First-principles data

compound & symmetry & functional & bulk modulus B [GPa] & experiment \\
\hline
BaCaAg2Au2 & P-3m1 & r²SCAN & 53 & - \\
Ir$_{3}$Ru$_{5}$ & Pmm2, orthorhombic & r²SCAN & 356 & - \\
Au$_{6}$La$_{2}$Sn & P-3m1, trigonal & r²SCAN & 96 & - \\
wurtz-stannite Ag$_{2}$MnS$_{4}$Sn & - & r²SCAN & 56 & - \\
Zr2CN & C2/c & r²SCAN & 247 & - \\
MnRh$_{5}$Se$_{8}$ & F-43m, cubic & r²SCAN & 94 & - \\
CaO$_{6}$TeZn$_{2}$ & R3, rhombohedral & r²SCAN & 137 & - \\
Al$_{5}$Fe$_{6}$V & C2/m, monoclinic & r²SCAN & 110 & - \\
D024 HfPd$_{3}$ & - & r²SCAN & 196 & - \\
Pt6SnSb & P4/mmm & r²SCAN & 213 & - \\
Ga$_{6}$Mn$_{2}$Sc$_{3}$ & Pnma, orthorhombic & r²SCAN & 86 & - \\
CsEuS2 & R-3m & r2SCAN+rVV10 & 40 & - \\
C$_{10}$H$_{12}$Cu$_{2}$N$_{10}$O$_{2}$ & P2$_{1}$/c, monoclinic & r2SCAN+rVV10 & 18 & - \\
Ga$_{5}$Si$_{2}$Y$_{4}$ & P2/m, monoclinic & r²SCAN & 80 & - \\
Sc2NiAl4Ge2 & I4/mmm & r²SCAN & 104 & - \\
Dy$_{5}$Mg$_{24}$ & I-43m, cubic & r²SCAN & 42 & - \\
In$_{3}$S$_{6}$Sc & R3, rhombohedral & r²SCAN & 84 & - \\
CaMg6Zr & P4/mmm & r²SCAN & 41 & - \\
Hf$_{2}$Zn$_{3}$Zr & P4/mmm, tetragonal & r²SCAN & 122 & - \\
Ga$_{3}$ZnZr$_{4}$ & Pmm2, orthorhombic & r²SCAN & 120 & - \\
Ni$_{2}$SiY & Pnma, orthorhombic & r²SCAN & 138 & - \\
As$_{3}$Cu$_{4}$SnSr$_{2}$ & P-4m2, tetragonal & r²SCAN & 78 & - \\
O$_{2}$V & C2/m, monoclinic & r2SCAN+U & 165 & O2V (monoclinic M1, P21/c): bulk modulus 194 GPa (single crystal, 300 K, single-crystal XRD equation of state) \\
SiSb & C2/m & r2SCAN+rVV10 & 28 & - \\
C$_{2}$H$_{10}$CdCl$_{4}$N$_{2}$ & P2$_{1}$/c, monoclinic & r2SCAN+rVV10 & 29 & - \\
Cu$_{3}$GeMn$_{2}$ & P6$_{3}$/mmc, hexagonal & r²SCAN & 122 & - \\
BP$_{2}$Ti$_{6}$ & P-62m, hexagonal & r²SCAN & 170 & - \\
As$_{2}$GeSe$_{3}$Y$_{6}$ & C2/m, monoclinic & r²SCAN & 78 & - \\
Cs$_{2}$O$_{12}$TeW$_{3}$ & P6$_{3}$, hexagonal & r²SCAN & 57 & - \\
InIrO$_{6}$Sr & P-31c, trigonal & r²SCAN & 87 & - \\
MgMn$_{2}$Pd$_{9}$ & P4/mmm, tetragonal & r²SCAN & 154 & - \\
SrYAgS3 & P21/m & r²SCAN & 55 & - \\